First-principles data

β-trisilicon tetranitride (space group #176), -1% biaxial strain in the (0001) plane by TPSS → computed smallest direct gap 4.549 eV; vs experimental value: unstrained Si3N4 (cubic spinel, Fd-3m): band gap = 4.8 eV (powder, soft X-ray absorption and emission spectroscopy)